formula & space group & system & theory & result & experimental value \\
\hline
Cs2CuBiI6 & P4/mmm & - & GGA-PBE & calculated energy gap 0.00 eV & - \\
rhombohedral HfNbCN & No. 160 & [1$\bar{1}$00] axis strained uniaxially by +1.5% & CHGNet 0.3.0 (machine-learned potential) & mean atomic volume 11.7 A^3/atom & - \\
rhombohedral GeZnO$_{2}$ & No. 166 & - & GGA-PBEsol & directionally averaged hole effective mass (harmonic mean) 0.674 m₀ & - \\
orthorhombic Al$_{4}$B$_{4}$N$_{7}$P & No. 25 & - & r2SCAN+D3(BJ) & electron effective mass m* 0.59 m₀ & - \\
Ga4PAs2Sb & P1 & - & PBE+D3 & mean atomic volume 24.1 A^3/atom & - \\
SiC & P63/mmc & - & r²SCAN & mean atomic volume 8.3 A^3/atom & SiC (R3m): volume 10.33 Å³/atom (diffraction) \\
FeB-type TiSi & - & [100] axis strained uniaxially by -1% & LDA & near-Fermi-level density of states (DOS, window half-width ≈ 0.2 eV) 0.290 states/eV per atom; strain energy per atom 0.841 meV/atom; uniaxial tensile stress (negative in compression) -1.856 GPa & - \\
hexagonal Zr$_{6}$BiSb & No. 187 & constrained to the Ti$_{6}$BiSb lattice & GGA-PBE & calculated energy gap 0.00 eV & - \\